Computed values

Crystal; Space group; Method; B_0 [GPa]; lab value
rhombohedral Bi; R-3m; r²SCAN0; 28; bulk modulus = 31.3 GPa (293 K)
B2 AgMg; Pm-3m; PBE; 64; bulk modulus = 67.6 GPa (beta', single crystal, 150 K, from single-crystal elastic constants)
Cs2O12TeW3; P6_3; HSEsol, Reuss's bound, as under hydrostatic pressure; 46; -
K2Ca(CO3)2; R-3m; revPBE+D3, Reuss's bound, as under hydrostatic pressure; 40; bulk modulus = 46.9 GPa (single crystal, 295 K, single-crystal and powder synchrotron XRD in a diamond anvil cell)
YAP (yttrium orthoaluminate); -; rev-vdW-DF2; 198; bulk modulus = 192 GPa (GdFeO3-type perovskite, isothermal, from high-pressure compression)
scheelite-type barium molybdate; I4_1/a; r²SCAN, Reuss's bound at 300 K; 60; bulk modulus = 56 GPa (scheelite, high-pressure synchrotron powder X-ray diffraction)
KCl (potassium chloride); -; revTPSS; 16; bulk modulus = 17.4 GPa (ultrasonic)
FeGeH6O6; P1; r²SCAN+U; 83; FeGeH6O6 (tetragonal stottite, P42/n): bulk modulus = 78.4 GPa (single crystal, 300 K, high-pressure single-crystal X-ray diffraction)
α-WB; I41/amd; rVV10; 338; bulk modulus = 381 GPa (powder, radial X-ray diffraction in a diamond anvil cell to 36 GPa)
Cr2GaC (chromium gallium carbide); P6_3/mmc; rev-vdW-DF2; 177; bulk modulus = 188 GPa (powder, synchrotron XRD in a diamond anvil cell to 50 GPa)
indium vanadate-III; -; PBEsol, Reuss's bound, as under hydrostatic pressure; 76; bulk modulus = 69 GPa (CrVO4-type)
beta-B2HfO5; -; PET-MAD, Reuss's bound at 300 K, on a structure that the potential relaxed and DFT didn't; 222; bulk modulus = 223 GPa (single crystal, synchrotron single-crystal X-ray diffraction in a diamond anvil cell)